1. tetragonal ThOs2Ge2 (space group I4/mmm): r2SCAN+rVV10 cell volume per atom 18 A^3/atom
2. orthorhombic TaNb5P6 (space group Imm2), (010) biaxial strain, ε = -2.4%: PET-OMAD-S (machine-learned potential) cell volume per atom 15 A^3/atom
3. C15 CaPd2 (space group Fd-3m), under an applied pressure of 1.5 GPa: r2SCAN cell volume per atom 19 A^3/atom
4. trigonal In3P2As (space group P3m1): r2SCAN cell volume per atom 27 A^3/atom
5. Heusler Co2FeIn (space group Fm-3m): PBEsol cell volume per atom 13 A^3/atom; vs experiment: volume = 11.67 Å³/atom (diffraction)
6. monoclinic TiWN (space group Cm): PBEsol cell volume per atom 12 A^3/atom
7. monoclinic Si3Ge5 (space group Cm), (001) biaxial strain, ε = +1%: GFN1-xTB (tight binding) cell volume per atom 24 A^3/atom
8. hcp Tc: SevenNet-l3i5 (machine-learned potential) cell volume per atom 15 A^3/atom; vs experiment: volume = 14.30 Å³/atom (diffraction)
9. monoclinic Al2GeSiO7 (space group Cm): MACE-MPA-0 (machine-learned potential) cell volume per atom 11 A^3/atom
10. cubic Y2O3 (space group Ia-3), -1.5% biaxial strain in the (001) plane: PBE cell volume per atom 15 A^3/atom; vs experiment: unstrained Y2O3 (Ia-3): volume = 14.81 Å³/atom (diffraction)
11. hexagonal Dy3Co11B4 (space group P6/mmm): PBE cell volume per atom 12 A^3/atom; vs experiment: volume = 11.96 Å³/atom (diffraction)
12. trigonal MgCd3O4 (space group P3m1), +1% uniaxial strain parallel to [0001]: PBE cell volume per atom 16 A^3/atom
13. monoclinic ScHfCu2 (space group Pm): PBE cell volume per atom 17 A^3/atom
14. 1T-PtSe2 (space group P-3m1), -1% biaxial strain in the (0001) plane: rev-vdW-DF2 cell volume per atom 21 A^3/atom; vs experiment: unstrained PtSe2 (P-3m1): volume = 20.18 Å³/atom (diffraction)
15. orthorhombic ZnGeN2: PET-MAD-S 1.6+D3(BJ) (machine-learned potential) cell volume per atom 11 A^3/atom; vs experiment: volume = 11.40 Å³/atom (diffraction)
16. trigonal MgZnO2 (space group P3m1), -3% uniaxial strain parallel to [0001]: PET-MAD-S 1.6 (machine-learned potential) cell volume per atom 12 A^3/atom